## CGa2Mo2 (space group P6_3/mmc)
DFT (r2SCAN) results
atomic volume: 14.5 Å^3/atom

## LiNi2 (space group Fd-3m)
SevenNet-0 (machine-learned potential) results
GH: 49.00 GPa
modulus of elasticity (Hill average): 132.5 GPa
elastic stiffness constant C11: 188.2 GPa
elastic stiffness constant C12: 129.4 GPa
elastic stiffness constant C44: 68.97 GPa
polycrystalline Poisson's ratio ν (Hill average): 0.352

## Ag2LaY3 (space group P4/mmm), [110] axis strained uniaxially by +3.6%
DFT (r2SCAN) results
mean ε_trans: -1.090 %

## Ca8Hg6AlCd (space group Cmmm)
SevenNet-l3i5 (machine-learned potential) results
remark: without LO-TO splitting
ω_max(Γ): 187 1/cm

## SnPb4Se5 (space group R-3m)
DFT (PBEsol) results
atomic volume: 28.0 Å^3/atom

## AlCaGePd (space group R3m)
revTPSS results
calculated bandgap: 0.00 eV

## post-perovskite magnesium metagermanate, pressurized to 8 GPa
rigid-ion Morse (force field) results
atomic volume: 9.0 Å^3/atom
expt.: MgGeO3 (C2/c) at ambient pressure: volume 10.88 Å³/atom (293 K, diffraction)

## C12H24N2S2 (space group P-1), pressurized to 4.5 GPa
r2SCAN+rVV10 results
remark: doubtful
directionally averaged hole effective mass (harmonic mean): 4.905 mₑ

## Ag2Ni5 (space group I4/mmm)
PBEsol+DMFT results
largest screened d-shell local moment in the paramagnetic phase: 0.379 Bohr magnetons
max. instantaneous d moment: 1.040 Bohr magnetons
m*/m_band: 2.528

## CdO2Pb (space group Pmm2), pressurized to 8 GPa
r2SCAN+rVV10 results
atomic volume: 14.4 Å^3/atom

## Hg5Mg2Se7 (space group R-3m)
SevenNet-l3i5 (machine-learned potential) results
lowest zone-center optical phonon frequency (negative if imaginary): -66.64 1/cm

## CoFeGaRu (space group F-43m)
DFT-LDA results
heat of formation: -0.13 eV per atom